| Compound | Space group | System | measured | Method | Volume per atom [Å³/atom] |
|---|---|---|---|---|---|
| orthorhombic Ba₂Sr₂SbBr₅ | Immm | - | - | vdW-DF-cx | 38.0 |
| zincblende Si₀.₅Ge₀.₅ | - | +1% equibiaxial strain in (111) | - | SevenNet-l3i5 (machine-learned potential) | 22.2 |
| orthorhombic ZrCoZn | Cmcm | uniaxial strain ∥ [001]: -0.8% | - | LDA | 14.4 |
| monoclinic HfZrSnS₆ | Cm | +2% equibiaxial strain in (001) | - | r2SCAN+D3(BJ) | 23.5 |
| ZrIn2Ga | I4/mmm | at 1.5 GPa | - | LDA | 19.3 |
| trigonal Pb₂SnSSe₂ | P3̄m1 | - | - | BEEF-vdW | 29.2 |
| tetragonal YPt₃P | P4mm | - | - | r2SCAN | 17.3 |
| cubic cadmium(II) sulfide | F4̄3m | uniaxial strain ∥ [111]: -1.5% | unstrained CdS (F-43m): volume 24.81 Å³/atom (diffraction) | r2SCAN | 25.3 |